[PET-OMat-S (machine-learned potential)] Ta2Cr3Ru (R-3m): VRH shear modulus G = 59.27 GPa, Young's modulus (Voigt–Reuss–Hill average) = 163.5 GPa, elastic constant C11 = 309.8 GPa, elastic constant C12 = 178.9 GPa, elastic constant C13 = 190.6 GPa, elastic constant C33 = 295.0 GPa
[MACE-MPA-0 (machine-learned potential)] YAgCuCd (F-43m): VRH shear modulus G = 16.97 GPa, Young's modulus (Voigt–Reuss–Hill average) = 47.01 GPa, elastic constant C11 = 81.27 GPa, elastic constant C12 = 61.44 GPa, elastic constant C44 = 24.33 GPa, ν (Hill average) = 0.385
[BEEF-vdW] RbRhS2 (R3m), on the lattice of CsRhS2: VRH shear modulus G = 27.16 GPa, Young's modulus (Voigt–Reuss–Hill average) = 67.70 GPa, elastic constant C11 = 102.0 GPa, elastic constant C12 = 29.92 GPa, elastic constant C13 = 17.89 GPa
[MEAM (force field)] MnCo (Cmmm) (remark: not the ground state): VRH shear modulus G = 57.35 GPa, Young's modulus (Voigt–Reuss–Hill average) = 155.1 GPa, ν (Hill average) = 0.352, polycrystalline longitudinal sound velocity = 5.509 km s⁻¹, isotropic aggregate VS = 2.634 km s⁻¹, ΘD (elastic) = 391.4 K
[MACE-MPA-0 (machine-learned potential)] Ti2Co4GeAl (P4/mmm): VRH shear modulus G = 68.55 GPa, Young's modulus (Voigt–Reuss–Hill average) = 183.1 GPa, elastic constant C11 = 273.5 GPa, elastic constant C12 = 118.7 GPa, elastic constant C13 = 167.2 GPa, elastic constant C33 = 215.3 GPa
[MACE-MPA-0 (machine-learned potential)] ferroelectric lithium metatantalate (R3c): VRH shear modulus G = 83.51 GPa, Young's modulus (Voigt–Reuss–Hill average) = 202.6 GPa, elastic constant C11 = 217.8 GPa, elastic constant C12 = 47.90 GPa, elastic constant C13 = 73.44 GPa, elastic constant C33 = 239.8 GPa; vs experiment: shear modulus 92.02 GPa (trigonal, 298 K, Hill average of single-crystal elastic constants), Young's modulus 200 GPa (approximate value), C11 233.3 GPa (296 K, ultrasonic velocities), C12 47 GPa (trigonal, single crystal, constant electric field), C13 80 GPa (single crystal, 298 K, constant field), C33 277 GPa (trigonal, single crystal)
[PET-OMAD-S (machine-learned potential)] Pb4Sn2Se5Te (P3m1): VRH shear modulus G = 22.63 GPa, Young's modulus (Voigt–Reuss–Hill average) = 58.46 GPa, elastic constant C11 = 77.13 GPa, elastic constant C12 = 24.91 GPa, elastic constant C13 = 39.28 GPa, elastic constant C33 = 60.32 GPa
[EAM (force field)] CoPd4Ni2Ag (P4mm): VRH shear modulus G = 48.80 GPa, Young's modulus (Voigt–Reuss–Hill average) = 132.9 GPa, elastic constant C11 = 239.1 GPa, elastic constant C12 = 99.39 GPa, elastic constant C13 = 142.8 GPa, elastic constant C33 = 187.8 GPa
[rigid-ion Morse (force field)] LiNbO3-type MgTiO3 (R3c): VRH shear modulus G = 103.7 GPa, Young's modulus (Voigt–Reuss–Hill average) = 264.3 GPa, elastic constant C11 = 344.7 GPa, elastic constant C12 = 127.0 GPa, elastic constant C13 = 119.3 GPa, elastic constant C33 = 333.1 GPa
[PET-MAD-S 1.6 (machine-learned potential)] CsTaH6 (R-3) (remark: doubtful): VRH shear modulus G = 9.94 GPa, Young's modulus (Voigt–Reuss–Hill average) = 21.42 GPa, elastic constant C11 = 20.60 GPa, elastic constant C12 = -0.31 GPa, elastic constant C13 = 4.85 GPa, elastic constant C33 = 16.11 GPa
[PET-MAD-S 1.6 (machine-learned potential)] Sc2GaAl3 (R-3m): VRH shear modulus G = 73.30 GPa, Young's modulus (Voigt–Reuss–Hill average) = 176.2 GPa, elastic constant C11 = 196.7 GPa, elastic constant C12 = 50.30 GPa, elastic constant C13 = 51.76 GPa, elastic constant C33 = 184.8 GPa
[PET-OMAD-S (machine-learned potential)] ZnPbHg6S8 (Pm): VRH shear modulus G = 10.28 GPa, Young's modulus (Voigt–Reuss–Hill average) = 29.03 GPa, ν (Hill average) = 0.412, polycrystalline longitudinal sound velocity = 3.118 km s⁻¹, isotropic aggregate VS = 1.204 km s⁻¹, ΘD (elastic) = 138.3 K